Simulation summary

NaK₄Cl₅ [C2/m, #12], +2% biaxial strain in the (001) plane by DFT (PBE) => a-axis lattice constant 14.90 angstrom, b 4.479 angstrom, unit cell dimension c 10.68 angstrom, density 1.914 g/cm^3, avg. NN distance r_NN 3.057 angstrom, shortest center-to-vertex distance in the K coordination polyhedron 3.109 angstrom
Pb₃La [Pm-3m, #221] by rev-vdW-DF2 (remark: doubtful) => density of states N(E) averaged over approximately E_F ± 0.2 eV 0.646 states/eV per atom, average band velocity magnitude at E_F 5.418 10⁵ m/s
Co2PtPd [Cmmm], -1% uniaxial strain along [001] by EAM (force field) => σ (uniaxial, tension positive) -1.840 GPa
TaNbAsP [Imm2], -1.2% biaxial strain in the (010) plane by optB86b-vdW => theoretical VBM–CBM gap 0.00 eV
AlScY₆N₈ [C2/m, #12] by RPBE (remark: doubtful: it includes the strain energy of another functional's geometry) => heat of formation -1.60 eV atom⁻¹
Li4BN2Cl [P4/mmm] by DFT (PBEsol) => V/N 17.1 A^3/atom
Co4GeSi3 [P21], +6.75% shear strain between [100] and [010] by DFT (PBEsol) => theoretical VBM–CBM gap 0.00 eV
ZrGa [P-6m2, #187], on the lattice of HfZr by DFT (r2SCAN) => lowest optical-branch frequency at the BZ center (negative for an imaginary mode) 71.21 cm-1
PbAgAu₄La₂ [R-3m, #166], -3% biaxial strain in the (10-10) plane by PW91 => density of states N(E) averaged over approximately E_F ± 0.2 eV 0.475 states/eV per atom
Cu₂Au [I4/mmm, #139], +0.5% uniaxial strain along [110] by DFT (PBEsol) => V/N 13.3 A^3/atom
CuAu-ordered Ga₂PAs by DFT (PBEsol) (remark: without LO-TO splitting) => highest Γ-point phonon frequency 344 cm-1
CrBr2 [P-1], +1% biaxial strain in the (001) plane by SevenNet-l3i5+D3(BJ) (machine-learned potential) => V/N 26.3 A^3/atom
TaNb2CN2 [Immm], +3% biaxial strain in the (001) plane by LAK => density of states N(E) averaged over approximately E_F ± 0.2 eV 0.446 states/eV per atom
ThB₂C [R-3m, #166] by MACE-MPA-0 (machine-learned potential) => modulus of rigidity (Hill average) 90.32 GPa, Young's modulus E in the Hill approximation 234.6 GPa, elastic stiffness constant C11 373.5 GPa, elastic stiffness constant C12 118.8 GPa, elastic stiffness constant C13 121.9 GPa, elastic stiffness constant C33 286.1 GPa
TiMgO₃ [P4mm, #99] by SevenNet-l3i5+D3(BJ) (machine-learned potential) (remark: doubtful: the cell is unstable against strain in DFT) => elastic stiffness constant C11 175.0 GPa, elastic stiffness constant C12 35.13 GPa, elastic stiffness constant C13 44.12 GPa, elastic stiffness constant C33 90.73 GPa, elastic stiffness constant C44 -53.50 GPa
Sn₃Si₃N₈ [R3, #146] by DFT (LDA) => electron band mass 0.24 m_0
FeNi [Pm-3m, #221] by DFT (LDA) => density 8.969 g/cm^3, avg. NN distance r_NN 2.397 angstrom, a-axis lattice constant 2.768 angstrom, mean Ni-site bond distance (CN = 8) 2.397 angstrom [expt.: FeNi (tetrataenite, P4/mmm): density 8.275 g/cm³ (calculated from cell)]
NiIrCo₂As₂ [P-62m, #189], +1% biaxial strain in the (0001) plane by DFT (PBE) => a-axis lattice constant 6.489 angstrom, unit cell dimension c 6.503 angstrom, density 10.90 g/cm^3, avg. NN distance r_NN 2.389 angstrom, shortest center-to-vertex distance in the Co coordination polyhedron 2.446 angstrom, distance from Co to its farthest first-shell neighbor 2.923 angstrom
rhombohedral Al4C3 [R-3m] by PET-OMat-S (machine-learned potential) => V/N 11.7 A^3/atom [expt.: volume 11.42 Å³/atom (diffraction)]
PtRuO₄ [Cmmm, #65], +0.5% uniaxial strain along [010] by DFT (PBEsol) => distance from Pt to its farthest first-shell neighbor 2.004 angstrom, average transverse strain -0.100 %
SnCa [Cmcm, #63], +1% uniaxial strain along [001] by WC => V/N 29.7 A^3/atom
GaInAs₂ [Cm, #8] by PET-MAD-S 1.6 (machine-learned potential) => heat of formation -0.39 eV atom⁻¹
SnCuAuAg [P3m1, #156], -2% biaxial strain in the (0001) plane by DFT (PBEsol) => V/N 18.8 A^3/atom
tetragonal CuMnAs [P4/nmm] by DFT (PBE) => a-axis lattice constant 3.684 angstrom, unit cell dimension c 6.417 angstrom, density 7.376 g/cm^3, avg. NN distance r_NN 2.462 angstrom, shortest center-to-vertex distance in the Mn coordination polyhedron 2.421 angstrom, distance from Mn to its farthest first-shell neighbor 2.903 angstrom [expt.: CuMnAs (P4/nmm): a = 3.82, c = 6.318 Å (film, X-ray diffraction)]
Cu₃NiPt₂ [P-3m1, #164] by DFT (r2SCAN) => density of states N(E) averaged over approximately E_F ± 0.2 eV 0.604 states/eV per atom, spin polarisation near the Fermi level -44.38 %, maximum spin magnetic moment on a single atom 1.006 μ_B
ZrHf₃S₆Se₂ [Cm, #8], +2.4% biaxial strain in the (100) plane, other dimensions held by PBE+D3(BJ) => total energy per atom referenced to zero strain 11.61 meV atom⁻¹, mean in-plane normal stress in the tension-positive convention 3.484 GPa
AgAs2 [Pa-3] by MACE-MPA-0 (machine-learned potential) => V/N 21.7 A^3/atom
Cd2ZnS3 [P3m1] by MACE-MPA-0 (machine-learned potential) => elastic stiffness constant C44 14.64 GPa, ν (Hill average) 0.350, isotropic aggregate V_P 4.210 km/s, speed of sound (shear waves, polycrystal) 2.022 km/s, Debye temperature from elastic wave velocities 234.0 K
CuGaSiO4 [C2/m] by DFT (PBEsol) => heat of formation -1.75 eV atom⁻¹
ZnNi₂Mg [Fm-3m, #225], on the lattice of MgNi2Sn by DFT (PBEsol) => density of states N(E) averaged over approximately E_F ± 0.2 eV 0.650 states/eV per atom, average band velocity magnitude at E_F 4.379 10⁵ m/s, elastic stiffness constant C11 53.13 GPa, elastic stiffness constant C12 73.17 GPa, elastic stiffness constant C44 55.22 GPa, maximum spin magnetic moment on a single atom 0.000 μ_B
ZnPbSeTe [P3m1, #156] by DFT (PBE) => density 5.750 g/cm^3, avg. NN distance r_NN 2.671 angstrom, a-axis lattice constant 4.398 angstrom, unit cell dimension c 8.262 angstrom, mean Pb-site bond distance (CN = 4) 3.044 angstrom
TaYO₄ [P-4m2, #115] by MACE-MPA-0 (machine-learned potential) => V/N 11.7 A^3/atom [expt.: TaYO4 (P2/c): volume 12.22 Å³/atom (diffraction)]